Simulation summary

Formula & Symmetry & Theory & Volume [Å³ per atom] & experiment \\
\hline
Ta6Fe7 & R-3m & PBE & 14 & - \\
uranium iridium aluminum silicide UIr2AlSi & P4/nmm, #129 & r2SCAN & 17 & - \\
Ti2ClF7 & Cm, #8 & r²SCAN+rVV10 & 15 & - \\
MnVN2 & Cmcm & r2SCAN & 9 & - \\
TlPdSb2O8 & P-1, #2 & r2SCAN & 12 & - \\
sodium copper iron oxide Na2CuFe2O6 & P312, #149 & r2SCAN & 11 & - \\
vanadium monoxide & P63/mmc, #194 & HSE06+D3 & 9 & VO (Fm-3m): volume 8.74 Å³/atom (diffraction) \\
Nb2V2O7F5 & P1, #1 & r²SCAN+rVV10 & 13 & - \\
K2NaBi & Fm-3m & r²SCAN+rVV10 & 37 & - \\
Ti-V-Zn-Ga compound TiVZnGa & F-43m, #216 & r2SCAN & 15 & - \\
Ge3O4F4 & P21, #4 & r²SCAN+rVV10 & 11 & - \\
pyrite-type platinum dioxide & - & r2SCAN & 10 & - \\